{"formula": "Nb2WMo9", "sg": "Immm", "xc": "DFT-PBEsol", "remark": "doubtful", "energy of mixing from NbMo3 and WMo3 in the Immm structure [meV/atom]": -3.881}
{"formula": "Na4Br3F", "sg": "Pm-3m", "xc": "DFT-PBEsol", "remark": "doubtful: the cell and its end members may not have kept one structure", "energy of mixing from NaF and NaBr in the Fm-3m structure [meV/atom]": 125.0}
{"formula": "monoclinic BiInSb₂S₆", "sg": "#8", "case": "at 2 GPa", "xc": "r²SCAN+D3(BJ)", "longest distance from S to its first shell of neighbours [Å]": 3.093, "change in volume [%]": -5.128}
{"formula": "rhombohedral InGa₃N₄", "sg": "#160", "observed": "In0.25Ga0.75N (alloy, P63mc): thermal conductivity 2.8 W/(m K) (film, 608 nm, 295 K, time-domain thermoreflectance)", "xc": "DFT-r2SCAN", "lowest optical phonon at the zone centre (negative if imaginary) [cm⁻¹]": 76.16, "mean lattice thermal conductivity at 300 K [W/(m K)]": 73.66, "lattice thermal conductivity across the c axis at 300 K [W/(m K)]": 89.47, "mean lattice thermal conductivity at 300 K with a single isotope of each element [W/(m K)]": 83.20}
{"formula": "trigonal Ti₂MoAlC₂", "sg": "#156", "xc": "r²SCAN+rVV10", "density of states within about 0.4 eV of the Fermi level [states/eV per atom]": 0.360}
{"formula": "orthorhombic Nb₂Cu", "sg": "#69", "xc": "DFT-HSE06", "remark": "without LO-TO splitting", "top optical phonon [cm⁻¹]": 206}
{"formula": "tetragonal ScIn₄N₅", "sg": "#119", "xc": "TM", "calculated band gap [eV]": 0.2}
{"formula": "BaPd2Au", "sg": "R-3m", "xc": "DFT-HSE06", "remark": "doubtful: it includes the strain energy of another functional's geometry", "energy of formation [eV per atom]": -0.6}